DFT results

AlBP2 in Pmn21, No. 31 was studied in PBE0, where its calculated band gap equals 2.03 eV. Within DFT-LDA, Cu2NiPt in P4/mmm, No. 123 (fixed Cu2NiCo cell) is found to have a net moment of 0.00 μB per atom. Within PET-MAD-S 1.6 (machine-learned potential), CuGa2AsTe2 in I-4m2 is found to have an elastic constant C44 of 38.28 GPa, a Poisson's ratio (Hill average) of 0.277, a longitudinal speed of sound in a polycrystal of 4.029 km/s, a transverse speed of sound in a polycrystal of 2.239 km/s and an elastic Debye temperature of 251.0 K. Within PET-OMat-S (machine-learned potential), Mg3Y in Pm-3m, No. 221 is found to have a volume of 25.3 Å³ per atom. ZrMoS4 in Pmmn (+1.2% uniaxial strain along [100]) was studied in r2SCAN+D3(BJ), where its longest distance from Mo to its first shell of neighbours equals 2.442 Å and its mean transverse strain equals -0.383 %. In4BAsP2Sb2 in Cm, No. 8 was studied in r2SCAN+rVV10, where its calculated band gap equals 0.17 eV. Within SevenNet-l3i5 (machine-learned potential), LiBaAs in P4/nmm is found to have a shear modulus (Hill average) of 15.28 GPa, a Young's modulus (Hill average) of 38.24 GPa, an elastic constant C11 of 54.69 GPa, an elastic constant C12 of 17.34 GPa, an elastic constant C13 of 15.53 GPa and an elastic constant C33 of 32.13 GPa. Within MACE-MPA-0 (machine-learned potential), Nb2GaAl3 in R-3m, No. 166 (at 9 gigapascals) (remark: without LO-TO splitting) is found to have a top optical phonon of 585 cm⁻¹. Within DFT (PBEsol), MgBi2F8 in C2/m, No. 12 is found to have a bulk modulus of 68 GPa. ScInN2 in C2/m, No. 12 was studied in LAK (remark: doubtful: it includes the strain energy of another functional's geometry), where its energy of formation equals -0.99 eV per atom. L12 TiPd3 in Pm-3m (+0.75% biaxial strain in the (111) plane) was studied in DFT (PBEsol), where its mean Fermi velocity equals 2.044 10⁵ m/s, its energy relative to the unstrained cell equals 2.085 meV/atom and its mean in-plane stress, positive in tension equals 3.019 GPa. MgHf2Pt2 in Immm, No. 71 was studied in revTPSS, where its energy of formation equals -0.73 eV per atom. YAu2Si2 in I4/mmm, No. 139 (fixed YCu2Si2 cell) was studied in BEEF-vdW, where its calculated band gap equals 0.00 eV. osmium(VIII) oxide (OsO4) in I-42m, No. 121 (at 4 gigapascals) was studied in DD-r2SCANH, where its calculated band gap equals 5.64 eV. Within rigid-ion Morse (force field), magnesium metatitanate (MgTiO3) in C2/m, No. 12 (remark: doubtful: it relaxed to a cell whose proportions differ from the given one's by over 8%; without LO-TO splitting) is found to have a top optical phonon of 816 cm⁻¹. When MgTiO3 (R-3) is measured, the highest zone-centre phonon is 714 cm⁻¹ (powder, 293 K, Raman spectroscopy). Ga2AlN3 in P3m1, No. 156 (at 10 gigapascals) was studied in G0W0+BSE, where its refractive index at 589 nm with excitons equals 2.196. Within DFT (PBEsol), In5Ga2P5As2 in R3m, No. 160 ((0001) in-plane biaxial strain of +0.75%) (remark: doubtful: the gap is so narrow that the bands may be crossed or inverted) is found to have a calculated band gap of 0.11 eV. K3VS2Se2 in Cmm2, No. 35 was studied in r2SCAN meta-GGA, where its lowest optical phonon at the zone centre (negative if imaginary) equals 26.63 cm⁻¹, its mean electronic relative permittivity equals 2.069 and its long-wavelength refractive index (mean over directions) equals 1.438. HfAlSe in P4/nmm (on the lattice of HfGaSe) was studied in HSEsol+SOC, where its calculated band gap equals 0.00 eV. Within DFT (PBEsol), CaZrN2 in R-3m, No. 166 is found to have a volume of 13.0 Å³ per atom. CsY2TlSe4 in P-6m2 (-0.5% uniaxial strain along [0001]) was studied in M06-SX, where its calculated band gap equals 2.46 eV. Within HSE06 hybrid DFT, CrMo3Ru2 in R-3m (-2.4% biaxial strain in the (11-20) plane) is found to have a calculated band gap of 0.00 eV. CuAg2In in I4/mmm was studied in optB88-vdW, where its lowest optical phonon at the zone centre (negative if imaginary) equals 70.61 cm⁻¹. Sn2Be2SSe3 in P3m1, No. 156 was studied in PET-OMAD-S (machine-learned potential) (remark: without LO-TO splitting), where its top optical phonon equals 507 cm⁻¹. Within r2SCAN meta-GGA, hcp Al in P63/mmc is found to have a resistivity times mean free path, ρλ (in the basal plane) of 5.135 10⁻¹⁶ Ω m², a resistivity times mean free path, ρλ (along c) of 4.597 10⁻¹⁶ Ω m² and an energy relative to the fcc structure of 41.73 meV/atom. Hf2VAu in P4/mmm was studied in DFT (PBEsol), where its density of states within about 0.2 eV of the Fermi level equals 1.089 states/eV per atom, its mean Fermi velocity equals 3.156 10⁵ m/s, its shear modulus (Hill average) equals 37.35 GPa, its Young's modulus (Hill average) equals 103.4 GPa, its elastic constant C11 equals 177.0 GPa and its elastic constant C12 equals 146.2 GPa. Within HSE06 hybrid DFT, Sr2SeS2 in C2/m, No. 12 is found to have a calculated band gap of 2.09 eV. TlAlCl2F4 in C2/m, No. 12 (fixed TlGaCl2F4 cell) was studied in r2SCAN meta-GGA (remark: without LO-TO splitting), where its top optical phonon equals 641 cm⁻¹. ScZrPSe in R3m, No. 160 was studied in rev-vdW-DF2, where its density of states within about 0.2 eV of the Fermi level equals 0.302 states/eV per atom and its mean Fermi velocity equals 3.220 10⁵ m/s. Bi5SbWO12 in P1 was studied in r2SCAN meta-GGA, where its static permittivity equals 40.6. Sn3GeSi6 in R3m, No. 160 was studied in PET-OMat-S (machine-learned potential), where its lowest optical phonon at the zone centre (negative if imaginary) equals 40.14 cm⁻¹. Within HISS, Co4CuAgAl2 in Cmmm, No. 65 ((001) in-plane biaxial strain of +1.5%) (remark: doubtful: the run may have ended in a false, metastable or unconverged electronic or spin state) is found to have a volume of 13.3 Å³ per atom.